DFT results

crystal & symmetry & system & expt. & method & remark & result \\
\hline
VRh$_2$ & Fmmm, #69 & - & - & PBEsol & doubtful: it relaxed to a cell whose proportions differ from the given one's by over 8% & D(E) averaged from about 0.4 eV below to about 0.4 eV above E$_F$ 1.159 states/eV per atom \\
Mg2Zn3S4Se & I-4m2 & - & - & r2SCAN & - & calculated lowest direct bandgap 2.961 eV \\
NaO$_3$ & Imm2, #44 & - & a = 3.507 Å (powder X-ray diffraction, on the paper's own axes) & r2SCAN & - & a 3.067 angstrom; b lattice parameter 5.430 angstrom; c 5.917 angstrom; density 2.392 g/cc; mean distance to the closest neighbouring atom 1.599 angstrom; minimum nearest-neighbour distance 1.342 angstrom \\
SrAgF$_4$ & I4/mcm, #140 & - & - & PBEsol & - & D(E) averaged from about 0.4 eV below to about 0.4 eV above E$_F$ 0.448 states/eV per atom \\
Ir$_3$Si$_2$ & P-3m1, #164 & (11-20) surface plane, 7.9 Å thick & - & r2SCAN & - & D(E) averaged from about 0.2 eV below to about 0.2 eV above E$_F$ 0.537 states/eV per atom \\
Cr$_3$C$_2$ & Cmcm, #63 & antimony-on-chromium substitution (Sb$_{Cr}$) (site 1 of 2), 1-in-18 replacement & - & HSE06 & - & substitution energy 5.5 eV \\
AlB2-type YB$_2$ & - & - & - & vdW-DF3-opt1 & - & D(E) averaged from about 0.4 eV below to about 0.4 eV above E$_F$ 0.336 states/eV per atom \\
TaPt & P4/mmm & (110) surface, 17.8 Å film & - & HSE06 & - & electron work function 4.5 eV \\
Mn$_5$Ga$_6$ & Immm, #71 & (010) surface plane, 9.2 Å thick & - & r2SCAN & - & mean distance to the closest neighbouring atom 2.582 angstrom; extent of the slab's atomic coordinates along the surface normal 9.182 angstrom; minimum nearest-neighbour distance 2.508 angstrom \\
Hf2TaMoSi2 & Pmc21 & - & - & r2SCAN & - & a 3.532 angstrom; b lattice parameter 8.305 angstrom; c 6.934 angstrom \\
KHSe3 & P-1 & (100) surface, 12.6 Å film & - & BEEF-vdW & - & calculated lowest direct bandgap 1.087 eV \\
gupeiite (Fe$_3$Si) & - & platinum-on-silicon substitution (Pt$_{Si}$), 1-in-8 replacement & - & PBEsol & - & D(E) averaged from about 0.4 eV below to about 0.4 eV above E$_F$ 0.978 states/eV per atom; spin polarization ratio near the Fermi energy 4.52 %; total magnetization of the cell 41.42 μB; largest single-site spin moment (m$_{max}$) 2.524 μB \\
BaCaPb & Pnma, #62 & tin-on-lead substitution (Sn$_{Pb}$), 1-in-8 replacement & - & vdW-DF-cx & doubtful: it includes the strain energy of another functional's geometry & substitution energy -0.3 eV \\
Ta$_2$Te$_3$ & C2/m, #12 & - & - & PBEsol & - & D(E) averaged from about 0.2 eV below to about 0.2 eV above E$_F$ 0.395 states/eV per atom \\
Ti$_4$Pt$_4$AlInSb$_2$ & I-4, #82 & - & - & BLYP & - & calculated energy band gap 0.8 eV \\
BaInTaO5 & C2/c & neutral In-on-Ta antisite, 32-atom cell & - & PBEsol & - & total magnetization of the cell 2 μB; largest single-site spin moment (m$_{max}$) 0.356 μB \\
La$_3$Ni$_3$Ge$_2$ & - & (001) film, ~8 Å thick, indexed on the ordered crystal's axes, outermost La replaced by Sc & - & vdW-DF2 & - & electron work function 4.8 eV \\
Cs$_2$Na$_3$Br$_5$ & C2/m, #12 & - & - & WC & doubtful: it includes the strain energy of another functional's geometry & formation energy per atom -2.0 eV atom⁻¹ \\
Nb$_2$IrPdSi$_2$ & Pmc2$_1$, #26 & (010) surface plane, 22.0 Å thick & - & LDA & doubtful: it includes the strain energy of another functional's geometry & surface energy per unit area 3.2 J/m2 \\
hexagonal WO$_3$ & P6$_3$/mcm, #193 & neutral vacant oxygen site (Va$_{O}$) (next to 1 W), calculated in a cell of 24 atoms & undoped WO3 (γ, monoclinic I): band gap 2.6 eV (298 K) & HSE06 & - & calculated largest E$_g$ near the Fermi energy 2.134 eV; calculated E$_{gap}$ (HOMO-LUMO) 0.000 eV \\
BaAu$_6$Si$_8$ & R-3, #148 & germanium-on-silicon substitution (Ge$_{Si}$) (6-fold site), 1-in-16 replacement & - & rev-vdW-DF2 & - & D(E) averaged from about 0.4 eV below to about 0.4 eV above E$_F$ 0.360 states/eV per atom \\
tetragonal PbTiO3 & P4mm & Se substituting for Ti, 1 in 8 & - & r2SCAN & - & substitution energy 8.5 eV \\
Rb$_3$RhH$_6$ & Fm-3m, #225 & strontium-on-rubidium substitution (Sr$_{Rb}$) (6-fold site), 1-in-12 replacement & - & WC & doubtful: it includes the strain energy of another functional's geometry & substitution energy 0.7 eV \\
Rb$_2$Ba$_3$Cu$_2$Sb$_2$S$_{10}$ & C2/m, #12 & neutral interstitial hydrogen (H$_{i}$), calculated in a cell of 38 atoms & - & vdW-DF-cx & - & calculated E$_{gap}$ (HOMO-LUMO) 0.000 eV \\
Sn$_2$S$_2$SeTe & Pm, #6 & - & - & rev-vdW-DF2 & - & D(E) averaged from about 0.2 eV below to about 0.2 eV above E$_F$ 0.190 states/eV per atom \\
ZrPtSe$_2$Te$_2$ & P3m1, #156 & neutral vacant selenium site (Va$_{Se}$) (site 3 of 4), 36-site supercell, all Δμ = 0 relative to the elemental phases & - & optB88-vdW & doubtful: it includes the strain energy of another functional's geometry & ΔE$_f$ 3.3 eV \\
Ti$_5$Si$_4$ & P4$_1$2$_1$2, #92 & - & formation enthalpy -707 kJ/mol (direct reaction calorimetry) & AM05 & doubtful: it includes the strain energy of another functional's geometry & formation energy per atom -0.9 eV atom⁻¹ \\
Ca3Zn2Ge4 & C2/m & (110) surface, 11.7 Å film & - & WC & doubtful: it includes the strain energy of another functional's geometry & surface energy per unit area 0.9 J/m2 \\
ZrVS$_4$ & Pc, #7 & (010) surface plane, 18.1 Å thick & - & HSE06 & - & electron affinity χ 5.2 eV \\
Y4SeS2 & R-3m & (10-11) surface, 16.6 Å film & - & PBEsol & - & electron work function 3.5 eV \\
Ag$_2$Ga$_2$Te$_3$Se & Fmm2, #42 & - & - & PET-MAD-S 1.6 (machine-learned potential) & - & volume 29 Å^3/atom \\
NaNiAsO4 & R-3 & Cl substituting for O (3-fold site), 1 in 24 & - & r2SCAN & - & mean dopant–nearest-neighbour distance 2.225 angstrom; volume change per atom 1.151 % \\